Simulation summary

Formula, Space group, System, experimental value, Theory, Remark, Volume per atom [A^3/atom]
CoNiAgCu, "Pmm2, orthorhombic", "ε_[001] = +0.5%, uniaxial", -, EAM (force field), -, 13.1
Mn3Ni7, "C2/m, monoclinic", -, -, DFT (r2SCAN), not the ground state, 11.4
AgCo4Ni3, "P3m1, trigonal", -, -, DFT-PBEsol, -, 11.2
Cr4Al11, "P-1, triclinic", under 8 GPa, -, DFT-PBEsol, "doubtful: the cells may differ in a second way, such as a distortion that only some of them made, so their differences needn't come from the stated change", 13.5
Sc4AsTeSeS, "P2/m, monoclinic", -, -, DFT (LDA), -, 19.5
FeCo2In, "P4/mmm, tetragonal", -, FeCo2In (Fm-3m): volume = 11.67 Å³/atom (diffraction), MACE-MPA-0 (machine-learned potential), -, 13.5
SrAg3Al2, P6/mmm, +1.5% uniaxial strain along [0001], -, AM05, -, 20.3
BaMnOsO6, "P312, trigonal", under biaxial strain of -4.5% in the (0001) plane, -, SevenNet-0 (machine-learned potential), -, 14.6
Cr3Ge, Pm-3n, -, -, LAK, -, 12.1
Li2O, Pnma, -, Li2O (Fm-3m): volume = 8.18 Å³/atom (diffraction), DFT (r2SCAN), -, 7.6
TiNiC2, "P4/nmm, tetragonal", -, -, PET-OMat-S (machine-learned potential), -, 9.4
WMo2, "P-1, triclinic", under 5 GPa, -, EAM (force field), -, 15.5
rutile germanium oxide, -, -, volume = 9.21 Å³/atom (diffraction), hybrid DFT (HSE06), -, 9.3
CsTaCl6 (cesium hexachlorotantalate(V)), "F-43m, cubic", -, -, hybrid DFT (HSE06), doubtful, 37.4
Ba2Zn7Al, "P-4m2, tetragonal", -, -, DFT (LDA), -, 20.3
Na2MgBr2Cl2, "I4/mmm, tetragonal", -, -, PET-MAD-S 1.6 (machine-learned potential), -, 26.1
Ti8AgPdZn2, "I4/mmm, tetragonal", "ε_[001] = -1%, uniaxial", -, r2SCAN+D3(BJ)-ATM, -, 16.1
NpRh2Ge2, I4/mmm, +1.5% uniaxial strain along [001], -, DFT-PBEsol, -, 17.2
LaYAsSb, "R3m, rhombohedral", -, -, r2SCAN+D3(BJ), -, 29.3
Li9BiSb2, "Immm, orthorhombic", under biaxial strain of +1.5% in the (001) plane, -, SevenNet-l3i5 (machine-learned potential), -, 18.4
ScRuZn5, P4/mmm, -, -, MACE-MPA-0 (machine-learned potential), doubtful: it relaxed to a cell whose proportions differ from the given one's by over 8%, 17.3
HfZr3Mo2Si4, Amm2, -2% biaxial strain in the (001) plane, -, DFT (r2SCAN), -, 16.5
MgPb3Sn2S6, "P3m1, trigonal", -, -, hybrid DFT (HSE06), -, 24.3
LiNiGa6, "P4/mmm, tetragonal", -, -, DFT (r2SCAN), -, 17.1